At the HSE level, monoclinic Li3AsSe3S in Cm (remark: without LO-TO splitting) shows a top optical phonon of 397 cm-1. At the GGA-PBEsol level, monoclinic In2Al in C2/m (remark: without LO-TO splitting) shows a top optical phonon of 177 cm-1. At the GGA-PBEsol level, tetragonal Ta3NbCr8 in P-4m2 (remark: without LO-TO splitting) shows a top optical phonon of 420 cm-1. According to r²SCAN, ScGa2AlN4 in Cmmm (+3% biaxial strain in the (010) plane, other dimensions held) (remark: without LO-TO splitting) has a top optical phonon of 662 cm-1. At the HSE level, monoclinic NiW3B4 in Cm (remark: without LO-TO splitting) shows a top optical phonon of 762 cm-1. Measurements on unstrained CaO (Fm-3m) find a highest zone-centre phonon of 295 cm⁻¹ (infrared dielectric response). At the r2SCAN+D4 level, quicklime (strained +5.4% in shear between [110] and [001]) (remark: without LO-TO splitting) shows a top optical phonon of 289 cm-1. According to GGA-PBEsol, Ge2C3 in C2/m (remark: without LO-TO splitting) has a top optical phonon of 910 cm-1. At the HISS level, MoPd in Pmma (remark: without LO-TO splitting) shows a top optical phonon of 234 cm-1.